Computed values

1. orthorhombic ZrTiNi4 (Cmmm): DFT-PBEsol mean atomic volume 13 Å3/atom
2. SrLi2O2 (I41/amd): optB88-vdW (remark: doubtful) direction-averaged hole mass mh (harmonic mean) 1.746 m0
3. monoclinic Mg3Cd3SeSTe4 (Cm), 1 + 1 superlattice: hybrid DFT (HSE06) crystallographic density Dx 4.575 g/cm3, mean nearest-neighbour (NN) spacing 2.668 Å, cell length a 19.20 Å, lattice parameter b 4.485 Å, length of lattice vector c 8.943 Å, interaxial angle β in the conventional cell 103.5 °
4. orthorhombic HfMn2Co2Zn (Imm2), 1 + 1 superlattice: DFT-PBEsol (remark: not the ground state) mean atomic volume 12 Å3/atom
5. hexagonal Ti4ZnGaN2 (P-6m2), 1 + 1 superlattice: DFT-PBEsol enthalpy of formation -1.3 eV atom⁻¹
6. NbNiPd (Pmmm), 1 + 1 superlattice: DFT (r2SCAN) R at 589 nm 55.58 %, refractive index at 589 nm 4.038, k at 589 nm 3.313, refractive index at 193 nm 1.161, k at 193 nm 2.428
7. monoclinic HfLi2Ag2Hg (Cm): DFT-PBEsol calculated Eg 0.0 eV
8. tetragonal ZrTiIr4Cu2 (P4/mmm), 1 + 1 superlattice: MS-PBEl (remark: doubtful: it includes the strain energy of another functional's geometry) enthalpy of formation -0.5 eV atom⁻¹
9. monoclinic MgCoPtSi2 (C2/m), 1 + 1 superlattice: DFT (r2SCAN) D(E) averaged from about 0.4 eV below to about 0.4 eV above EF 0.465 states/eV per atom
10. ε-Cu3Sn (Pmmn): PET-OMat-S (machine-learned potential) mean atomic volume 14 Å3/atom; vs measured: volume 14.05 Å³/atom (diffraction)
11. orthorhombic LaCuAu2 (Cmcm): DFT (r2SCAN) mean atomic volume 22 Å3/atom
12. U2SbAsSe2 (P21/m), 2 + 2 superlattice: DFT-PBEsol crystallographic density Dx 10.36 g/cm3, mean nearest-neighbour (NN) spacing 2.846 Å, cell length a 8.020 Å, lattice parameter b 3.992 Å, length of lattice vector c 8.320 Å, interaxial angle β in the conventional cell 90.43 °
13. Hf2Ru2SiGe (P-6m2), 1 + 1 superlattice: MACE-MPA-0 (machine-learned potential) mean atomic volume 16 Å3/atom
14. cubic Zn2C (Fm-3m): B3LYP E_onset (α = 10 μm⁻¹) 2.094 eV, R at 589 nm 33.10 %, refractive index at 589 nm 3.643, k at 589 nm 0.474, refractive index at 193 nm 2.408, k at 193 nm 2.368
15. tetragonal Ca6Mg2CN (P4/mmm), 2 + 2 superlattice: hybrid DFT (HSE06) enthalpy of formation -0.1 eV atom⁻¹
16. monoclinic HfZrAl (C2/m), 2 + 2 superlattice: r2SCAN-L D(E) averaged from about 0.4 eV below to about 0.4 eV above EF 0.852 states/eV per atom